Calculated properties

When Ba₄PdP₂ (space group I4̄2d) is calculated with r²SCAN+rVV10, the average volume per atom is 33 Å³/atom.
When Ni2CdIn (space group Fm-3m) is calculated with DFT (r2SCAN), the average volume per atom is 15 Å³/atom.
Experimentally, ZnS (P63mc) has a volume of 19.81 Å³/atom (4-layer polytype, diffraction). We ran hybrid DFT (HSE06) on 4H-ZnS (space group P63mc) and found that its average volume per atom is 20 Å³/atom.
When HgCdAs₂P₂ (space group P4₁) is calculated with DFT (r2SCAN), the average volume per atom is 25 Å³/atom.
We ran r²SCAN+rVV10 on Ac2AgIn (space group Fm-3m) and found that its average volume per atom is 33 Å³/atom.
When Rb6PtGe2O2S6 (space group P-1) is calculated with rev-vdW-DF2, the average volume per atom is 26 Å³/atom.
We ran DFT (r2SCAN) on BaCdTe₂ (space group I4̄2d) and found that its average volume per atom is 38 Å³/atom.
When Cs2K2Se (space group R-3m) is calculated with DFT (r2SCAN), the average volume per atom is 61 Å³/atom.
Measurements on BaNiO3 (P63/mmc) find a volume of 13.20 Å³/atom (diffraction). We ran hybrid DFT (HSE06) on 2H-BaNiO3 (space group P63/mmc) and found that its average volume per atom is 13 Å³/atom.
We ran r²SCAN+U on Sr₄Cu₂O₇ (space group P2₁/c) and found that its average volume per atom is 14 Å³/atom.
Measurements on Ga (Cmcm) find a volume of 18.63 Å³/atom (220 K, diffraction). When Ga (space group Fm-3m) is calculated with r²SCAN+rVV10, the average volume per atom is 18 Å³/atom.
We ran r²SCAN+rVV10 on K₅OCl (space group C2/c) and found that its average volume per atom is 39 Å³/atom.